First-principles data

Pd2Pt6Si (Immm, no. 71) by PBEsol => volume 14.6 Å³/atom
PbV2O6 (lead metavanadate) (P-31m, no. 162) by TM => computed smallest direct gap 0.574 eV [observed: PbV2O6 (Pnma): band gap = 2.6 eV]
CuFeBi (P4/nmm, no. 129) by r2SCAN => volume 17.6 Å³/atom
Li2TeI6 (R-3) by optB88-vdW => bulk modulus 15 GPa
NaLi3Nb4O12 (Im-3m) by PBEsol (remark: without LO-TO splitting) => highest zone-center phonon 919 cm-1
Ni3AgIn2Bi (Cm, no. 8) by MACE-MPA-0 (machine-learned potential) (remark: without LO-TO splitting) => highest zone-center phonon 197 cm-1
IrTl2BiO8 (Cmmm) by SCAN+rVV10 => magnetic moment 0.16 μB/atom
CaCuP (Amm2) by PET-OMat-S (machine-learned potential) => volume 18.7 Å³/atom
Ta8Pb (I4/mmm, no. 139) by PBEsol (remark: without LO-TO splitting) => highest zone-center phonon 181 cm-1
stannite copper manganese tin sulfide by r2SCAN => density of states within about 0.2 eV of the Fermi level 0.055 states/eV per atom, spin polarisation near the Fermi level 34.74 %, largest spin moment on one atom 4.125 μB [observed: ordered moment = 4.28 μB (single crystal, for Mn, 2 K, single-crystal neutron diffraction)]
monoclinic barium bismuthate (C2/m, no. 12), at 6 GPa by HSE06 => computed band gap 0.97 eV
Cd5Hg2STe6 (Cm) by B3LYP => computed band gap 1.13 eV
LuHI2 (P63/mmc, no. 194), +1.6% [11-20] uniaxial strain, lateral dimensions fixed by ωB97X => computed smallest direct gap 8.523 eV
Ca4ZnTe5 (R-3m) by HSE06 => computed band gap 1.62 eV
LuMn2Sn2 (I4/mmm, no. 139), (100) plane strained biaxially by -4.5% by r2SCAN (remark: not the ground state) => computed band gap 0.00 eV
Sb2B2N3P (R3m, no. 160) by rev-vdW-DF2 => formation energy 0.04 eV/atom